SrTiN2 (100) (space group No. 129), 17.3 Å film
functional: HSE
calculated electronic band gap: 2.3 eV
lab value: bulk SrTiN2 (P4/nmm): band gap 1.63 eV (polycrystal, optical absorption edge)